Computed values

Q: What does MACE-MPA-0 (machine-learned potential) give for Fe3Ag [Pm-3m]?
A: The formation energy is 0.34 eV per atom.

Task: estimate the revPBE result for an atomically thin sheet of HfSSe [P3m1, No. 156] (layer count 2) (remark: doubtful).
Answer: ionization potential 5.74 eV

Q: What does r2SCAN give for the neutral point defect O_i in Ni4ZrSrP4 [C2/m, No. 12] (30 atoms per supercell)?
A: The density of states within about 0.4 eV of the Fermi level is 0.339 states/eV per atom.

Q: What does PBEsol give for VNbTi2Ge8 [C222, No. 21]?
A: The density of states within about 0.4 eV of the Fermi level is 0.422 states/eV per atom, the highest zone-centre vibration of the computed cell is 307.4 cm⁻¹ and the energy of mixing from TiVGe4 and TiNbGe4 in the F222 structure is 0.515 meV/atom.

As measured, Mg2CaSb2 (P-3m1) has a volume of 28.51 Å³/atom (diffraction).
Task: estimate the PET-OMAD-S (machine-learned potential) result for Mg2CaSb2 [P-3m1, No. 164].
Answer: volume 27.7 Å³ per atom

Task: estimate the WC result for a (11-20)-oriented CuPt-ordered Ga2AsSb surface [R3m, No. 160] (6.4 Å thin film).
Answer: electron affinity 4.57 eV

Task: estimate the HSE06@PBE result for a (100)-oriented GeSi3 surface [P2/m, No. 10] (12.8 Å thick hydrogen-passivated film).
Answer: computed smallest direct gap 1.631 eV

In experiments on AuSb2 (Pa-3), a = 6.64 Å (C2 (pyrite type)).
Task: estimate the r2SCAN result for aurostibite (AuSb2).
Answer: lattice constant a 6.736 Å

Q: What does PET-OMAD-S (machine-learned potential) give for Cu2Y4NaKS8 [Amm2, No. 38]?
A: The formation energy is -1.70 eV per atom.

Q: What does PBE give for an atomically thin sheet of ReMoS4 [Cm, No. 8] (1L)?
A: The work function is 4.46 eV.

Q: What does vdW-DF-cx give for a sheet of SnBiSbSe4 [R3m] (1 layer) (remark: doubtful)?
A: The ionization potential is 5.72 eV.

Task: estimate the PBE result for a (100)-oriented MgSnO2 surface [P4/nmm, No. 129] (7.8 Å thin film).
Answer: mean distance to the nearest neighbour 2.027 Å, distance between the film's outermost nuclei 6.878 Å and shortest distance between two atoms 1.866 Å

Task: estimate the PBEsol result for MoAsP [Cm, No. 8].
Answer: volume 15.5 Å³ per atom

Q: What does PBE give for Bi substituting for Ge (site 4 of 5) in Ge5Si3 [P3m1] (1 in 45)?
A: The lattice constant a is 3.994 Å, the lattice constant c is 13.11 Å, the mean distance from the doped site to its 4 nearest neighbours is 2.698 Å and the change in volume per atom is 1.269 %.

Task: estimate the WC result for a neutral Co vacancy in fluorite-type CoSi2 [Fm-3m] (24-atom cell).
Answer: density of states within about 0.4 eV of the Fermi level 0.356 states/eV per atom

Q: What does PBEsol give for a (100)-oriented AlSc4N5 surface [C2/m, No. 12] (4.5 Å thin film)?
A: The work function is 3.53 eV.

Q: What does PBE+D3(BJ) give for a sheet of ReSTe [R3m] (4 layers)?
A: The mean distance to the nearest neighbour is 2.502 Å, the height between the outermost atoms is 23.28 Å and the mean spacing of the layers is 6.583 Å.

In the lab, bulk SiO2 (P42/mnm) shows an optical gap of 8.75 eV (single crystal, 290 K, optical absorption threshold).
Task: estimate the HSE06 result for a (0001)-oriented alpha-quartz SiO2 surface [P3221, No. 154] (9.1 Å thin film).
Answer: computed smallest direct gap 5.431 eV

Q: What does LDA give for the neutral point defect V_Y (next to 1 S and 2 Se) in Y4SeSTe4 [Imm2, No. 44] (30-atom supercell, referenced to the pure elements)?
A: The formation energy is 4.38 eV.

Task: estimate the PBE+D3 result for an atomically thin sheet of BiSb3Se3Te3 [Cm, No. 8] (1L) (remark: doubtful).
Answer: hole mass (harmonic mean over directions) 0.860 m_e

Task: estimate the rigid-ion Morse (force field) result for a (001)-oriented GeSnO4 surface [P21/c, No. 14] (10.3 Å thin film).
Answer: surface energy 1.95 J/m²

Task: estimate the LDA result for the point defect Si_As in Ge2As2Te5 [P-3m1, No. 164] (Si doping level: 25%).
Answer: computed gap between filled and empty levels 0.000 eV

Q: What does PBEsol give for a (111)-oriented C surface [Fd-3m, No. 227] (6.2 Å thick hydrogen-passivated film)?
A: The electron affinity is 0.92 eV.

Task: estimate the HSE03 result for IrMo3O8 [R-3, No. 148].
Answer: largest spin moment on one atom 1.101 μB